Computed values

Compound  Symmetry  Case  Functional  Remark  Result  lab value
orthorhombic Al2ScLaO6  Imm2  -  revTPSS  -  electron effective mass 1.48 m_0  -
MgZnO2  P3m1  -  WC  -  computed band gap 1.64 eV  MgZnO2 (alloy, P63mc): band gap = 4.5 eV (film)
tetragonal Ti3ZrO8  P-4m2  at 16 GPa  GGA-PBE  -  volume 11.4 Å³/atom  -
tetragonal GaSc2N3  I4/mmm  at the lattice parameters of Sc2InN3  GGA-PBE  -  C33 172.6 GPa; C44 135.6 GPa; Poisson's ratio (Hill) 0.191; longitudinal wave speed c_L in a polycrystal 7.459 km s⁻¹; speed of sound (shear waves, polycrystal) 4.610 km s⁻¹; Debye characteristic temperature from elastic data 659.9 K  -
β-NiH  -  -  GGA-PBEsol  -  volume 6.2 Å³/atom  -
hexagonal Al2GaBN4  P-6m2  -  MACE-MPA-0+D3(BJ) (machine-learned potential)  doubtful: it relaxed to a cell whose proportions differ from the given one's by over 8%  volume 10.9 Å³/atom  -
BiGaO3  Pm-3m  -  GGA-PBE  -  Voigt–Reuss–Hill shear modulus 89.45 GPa; Young's modulus E in the Hill approximation 228.8 GPa; C11 283.1 GPa; C12 117.2 GPa; C44 94.05 GPa  -
SnGeSeTe  -  sheet, +1.6% uniaxial strain along a shortest lattice vector  DFT-LDA  doubtful  ionization potential 4.21 eV  -
monoclinic Mo4S5Se3  Pm  (001) biaxial strain, ε = -0.8%  GFN1-xTB (tight binding)  doubtful: it relaxed to a cell whose proportions differ from the given one's by over 8%  computed band gap 1.05 eV  -
rhombohedral CaNTe3  R-3  -  PBE+D3(BJ)  -  near-Fermi-level density of states (DOS, window half-width ≈ 0.2 eV) 0.256 states/eV per atom  -
Ga2SeS  -  isolated sheet  r²SCAN+D3(BJ)  doubtful  ionization potential 6.35 eV  -
cubic Si3C5  P-43m  -  GGA-PBEsol  -  volume 9.2 Å³/atom  -